Computed values

Formula; Symmetry; Case; Functional; Remark; Result; observed
Nb2AsP; #5; carbon on the arsenic site (site 1 of 3), C doping level: 12.5%; hybrid DFT (HSE06); -; theoretical HOMO-LUMO gap 0.000 eV; -
ScHfZr6; #38; vanadium on the hafnium site, 1 in every 4 substituted; DFT (PBEsol); -; DOS near E_F (about ±0.4 eV) 1.072 states/eV per atom; -
CaV2Ga4; I4/mmm; neutral V-on-Ca antisite, 28-atom cell; DFT (PBEsol); -; "DOS near E_F (about ±0.4 eV) 0.645 states/eV per atom; total spin magnetic moment of the cell 0.021 μ_B; highest spin magnetic moment among all atomic sites 1.492 μ_B"; -
SrGeSe3; #12; neutral germanium-on-strontium antisite defect, calculated in a cell of 30 atoms; hybrid DFT (HSE06); -; "theoretical largest gap near E_F 1.899 eV; theoretical HOMO-LUMO gap 1.899 eV"; -
Ti3Al; Pm-3n; -; DFT (r2SCAN); -; cell length a 5.110 Å; -
ZrTe2; #166; 2D sheet, 1L nanosheet; DFT-LDA; doubtful; E_vac − E_F 5.12 eV; -
InAl2BP4; #160; neutral boron vacancy, calculated in a cell of 32 atoms; BLYP; -; theoretical HOMO-LUMO gap 0.000 eV; -
Zr5Ga2Sb; #69; -; BEEF-vdW; -; DOS near E_F (about ±0.4 eV) 1.143 states/eV per atom; -
Mg2PdAu6; C2/m; -; EAM (force field); -; min. optical phonon freq. at Γ (imag. as negative) 58.46 1/cm; -
bixbyite In2O3; #206; rhenium on the indium site (site 1 of 2), 1 in every 16 substituted; hybrid DFT (HSE06); doubtful: the moment doesn't fit the electron count, so bands are partly filled on this k-mesh; "theoretical largest gap near E_F 1.426 eV; theoretical HOMO-LUMO gap 0.000 eV; total spin magnetic moment of the cell 2.25 μ_B; highest spin magnetic moment among all atomic sites 2.569 μ_B"; undoped In2O3 (cubic bixbyite, Ia-3): optical gap 3.75 eV
Mg5Bi; -; (10-10)-cut slab, t_film ≈ 8 Å, surface ∥ parent {11-20}_hex, Cd replacing the outermost Mg; HSEsol; -; E_vac − E_F 3.79 eV; -
HfRhPdSn; F-43m; neutral Pd vacancy, 32-atom cell, from the pure elements; optB86b-vdW; doubtful: it includes the strain energy of another functional's geometry; formation energy E_f 0.89 eV; -
MgSc2SnN4; #25; neutral tin vacancy, 32-atom supercell, elemental reference states; DFT (PBEsol); -; formation energy E_f 6.73 eV; -
Ag2Cu2TiS4; #121; aluminum on the titanium site, 1 in every 4 substituted; DFT (r2SCAN); -; substitution energy E_sub 2.63 eV; -
Pd6Au4MgAl; #38; -; r2SCAN-L; doubtful: it includes the strain energy of another functional's geometry; ΔH_mix relative to Pd3Au2Al (Cmmm) and Pd3Au2Mg (Cmmm) -4.515 meV atom⁻¹; -
ZnCdGe2P2As2; #5; -; AM05; -; conduction-band effective mass 0.04 m_e; -
TiNbAlN; #187; neutral niobium-on-aluminum antisite defect (next to 6 Al and 6 Ti), calculated in a cell of 32 atoms; DFT (r2SCAN); doubtful: the cell, or its vacuum, may be too small for this result; mean outward relaxation of the nearest neighbours around the defect 0.021 Å; -
CoNi5Ge2; Pbam; Zn substituting for Ge, 1 in 8; hybrid DFT (HSE06); -; "DOS near E_F (about ±0.4 eV) 0.235 states/eV per atom; spin polarization around the Fermi energy 29.01 %; total spin magnetic moment of the cell 13.98 μ_B; highest spin magnetic moment among all atomic sites 1.895 μ_B"; -
(110) Co4Pd3 surface; #71; t_film = 10.5 Å; DFT (r2SCAN); doubtful: it includes the strain energy of another functional's geometry; surface energy 1.67 J/m^2; -
Zr5Sb3Se; P63/mcm; neutral Se interstitial, 36-atom cell, from the pure elements; hybrid DFT (HSE06); doubtful: it includes the strain energy of another functional's geometry; formation energy E_f 2.68 eV; -
Ga3AlP2Sb2; #5; neutral antimony vacancy, calculated in a cell of 32 atoms; DFT (r2SCAN); -; "mean outward relaxation of the nearest neighbours around the defect -0.223 Å; maximum displacement of a host atom from its unrelaxed position 0.701 Å"; -
(11-20) Al5PSb4 surface; #160; t_film = 6.4 Å; DFT (PBEsol); -; conduction band minimum below the vacuum level 5.03 eV; -
ZrGa2Al; I-4m2; (100) surface, 5.8 Å film; r2SCAN+SOC; -; surface energy 1.70 J/m^2; -
(11-20) α-SrUO4 surface; -; t_film = 7.8 Å; MVS; -; VBM depth below vacuum 5.03 eV; -
KMnSbCl6; #149; neutral copper interstitial defect, 27-atom supercell, elemental reference states; SevenNet-0 (machine-learned potential); -; formation energy E_f 0.97 eV; -
ScVO4; #63; -; DSH; -; "theoretical largest gap near E_F 6.171 eV; theoretical HOMO-LUMO gap 6.171 eV"; ScVO4 (I41/amd): optical gap 3.49 eV (77 K, lowest band of the luminescence excitation spectrum)
NaMgSb; #129; tellurium on the antimony site, 1 in every 16 substituted; DFT (r2SCAN); -; substitution energy E_sub 0.17 eV; -
CrZn6; #139; nickel on the zinc site (site 1 of 2), 1 in every 24 substituted; PBEsol+DMFT; -; "largest long-lived d-shell local moment in the paramagnetic state 1.857 μ_B; max. d-shell μ_inst 2.639 μ_B"; -
(10-10) ScGaN2 surface; #166; t_film = 5.4 Å; GAM; -; conduction band minimum below the vacuum level 2.61 eV; -
(110) Na5BrI4 surface; #139; t_film = 12.7 Å; optPBE-vdW; doubtful: it includes the strain energy of another functional's geometry; surface energy 0.19 J/m^2; -
(11-20) ZrTiNi2Ge2 surface; #160; t_film = 8.1 Å; r2SCAN+rVV10; -; surface energy 2.53 J/m^2; -
Pt2B; Pnnm; -; PET-OMat-S (machine-learned potential); -; "Voigt–Reuss–Hill shear modulus 51.77 GPa; Young's modulus (Voigt–Reuss–Hill average) 144.3 GPa; polycrystalline Poisson's ratio ν (Hill average) 0.394; isotropic aggregate V_P 4.205 km s⁻¹; aggregate shear-wave velocity V_S 1.762 km s⁻¹; elastic Debye temperature θ_D 250.4 K"; -